{"formula": "TiCrAl", "sg": "Imma", "xc": "DFT (PBE)", "E_f [eV atom⁻¹]": -0.2}
{"formula": "Sr2NiIrO6", "sg": "I4/m", "xc": "DFT (r2SCAN)", "largest local moment [μB]": 1.70, "saturation magnetisation μ_0M_s [T]": 0.00, "ferromagnetic stabilization energy relative to the lowest competing magnetic order [meV per magnetic atom]": -9}
{"formula": "rock-salt LaN", "observed": "volume = 18.62 Å³/atom (diffraction)", "xc": "DFT (r2SCAN)", "cell volume per atom [Å³ per atom]": 19}
{"formula": "KLiSi2O5", "sg": "P21", "xc": "DFT (PBEsol)", "density [g/cm^3]": 2.51}
{"formula": "LuSI", "sg": "Pmmn", "xc": "hybrid DFT (HSE06)", "computed bandgap [eV]": 3.4}
{"formula": "Ni2CuIn4Ga", "sg": "R-3m", "case": "spin polarisation off", "xc": "DFT (r2SCAN)", "density [g/cm^3]": 8.28, "crystal binding energy relative to isolated atoms [eV atom⁻¹]": 3.38, "N(E_F) [per eV per atom]": 0.27}
{"formula": "EuH2", "sg": "Pnma", "xc": "r2SCAN+U, with Eu²⁺ and U = 5 eV", "bottom of the unoccupied 4f states (r2SCAN+U) [eV]": 11.3, "uppermost filled 4f level position calculated with r2SCAN + Hubbard U [eV]": 1.0}
{"formula": "SrCrO4", "sg": "I41/a", "observed": "SrCrO4 (monoclinic, P21/c): density = 3.895 g/cm³ (288 K)", "xc": "DFT (PBE)", "density [g/cm^3]": 3.93, "energy relative to competing phases [meV atom⁻¹]": 25, "crystal binding energy relative to isolated atoms [eV atom⁻¹]": 5.44}
{"formula": "Ba3Fe4O9", "sg": "Cm", "xc": "r2SCAN+U", "cell volume per atom [Å³ per atom]": 18}
{"formula": "Na2Cu(OH)4", "sg": "P21/c", "xc": "DFT (r2SCAN)", "current spin polarization along the optimal direction [%]": 0.0, "maximal altermagnetic spin-splitting energy [eV]": 0.00, "average AM spin splitting [eV]": 0.000, "energy gain of the most stable altermagnetic configuration over the lowest non-altermagnetic one [meV per magnetic atom]": -0.2}
{"formula": "TiCoBe3", "sg": "P4/mmm", "xc": "DFT (r2SCAN)", "largest local moment [μB]": 0.58, "saturation magnetisation μ_0M_s [T]": 0.00, "spin polarization ratio at the Fermi energy (absolute value) [%]": 0.0, "ferromagnetic stabilization energy relative to the lowest competing magnetic order [meV per magnetic atom]": -6}
{"formula": "MnCl3", "sg": "C2/m", "xc": "r2SCANh", "energy gap at the r²SCANh level [eV]": 1.82, "offset of the lowest direct bandgap above the fundamental bandgap with the r2SCANh hybrid functional [eV]": 0.03}
{"formula": "TlAcSe2", "sg": "Fm-3m", "xc": "hybrid DFT (HSE06)", "computed bandgap [eV]": 1.5}
{"formula": "TlGaO2", "sg": "P41212", "xc": "hybrid DFT (HSE06)", "computed bandgap [eV]": 3.6}
{"formula": "BeTiN2", "sg": "Pnma", "xc": "r2SCANh", "E_f [eV atom⁻¹]": -1.4}
{"formula": "MgSnSe3", "sg": "P42/mnm", "xc": "r2SCAN+rVV10", "density [g/cm^3]": 4.25, "energy relative to competing phases [meV atom⁻¹]": 79, "crystal binding energy relative to isolated atoms [eV atom⁻¹]": 3.45}